Simulation summary

magnesium aluminate spinel in Fd-3m, #227 was studied in PBEsol, where its incompressibility equals 192 GPa. In experiments on it, the bulk modulus is 203.1 GPa (spinel).
Within r2SCAN, α-tungsten(VI) oxide in P4/nmm, #129 (-0.8% isotropic strain within the (001) plane) is found to have an atomic volume of 13.8 Å³/atom. In experiments on unstrained WO3 (P4/nmm), the volume is 13.83 Å³/atom (diffraction).
Within PBEsol, Ge3Si5 in Pm, #6 is found to have a hole effective mass (harmonic mean over directions) of 0.169 m_e.
Within r2SCAN, zinc-blende SiGe (at p = 6 GPa) is found to have an atomic volume of 20.0 Å³/atom.
Within PBE+U, FeCs3F5 in P4/mbm, #127 is found to have a total magnetic moment per atom of 0.44 Bohr magnetons per atom.
Within PBE, Co2PtGe6 in Immm, #71 is found to have an electronic density of states near the Fermi level (within about 0.2 eV) of 0.348 states/eV per atom.
SnMnCrO6 in P42nm, #102 was studied in PBE+U, where its atomic volume equals 10.8 Å³/atom.
Within PBEsol, Y2PCl3 in P4/mmm (-4.5% biaxial strain in the (100) plane) is found to have a unit-cell parameter c of 4.988 Å, a mass per unit volume of 3.650 g/cm^3, a ⟨dNN⟩ of 2.532 Å, a distance from chlorine to the closest atom in its first coordination shell of 2.494 Å, a maximum distance from Cl to its first-shell neighbors of 2.754 Å and an ε⊥ (normal to the (100) plane) of 0.819 %.
A sheet of ZrSnSe4 (-0.75% biaxial strain in its plane) was studied in revPBE, where its ΔE vs. the undeformed cell equals 1.058 meV/atom and its average in-plane stress σ2D (+ tensile, − compressive) equals -0.527 N/m.
VWSeTe3 in P3m1, #156 was studied in r²SCAN+rVV10 (remark: doubtful), where its electronic density of states near the Fermi level (within about 0.2 eV) equals 0.069 states/eV per atom and its degree of spin polarisation around EF equals -39.73 %.
Ni3RuLi3O8 in R-3m, #166 was studied in PBEsol (remark: doubtful: it includes the strain energy of another functional's geometry), where its heat of formation equals -1.22 eV per atom.
Within PET-OMat-S (machine-learned potential), Sn2Cu in I4/mmm, #139 is found to have a heat of formation of 0.09 eV per atom.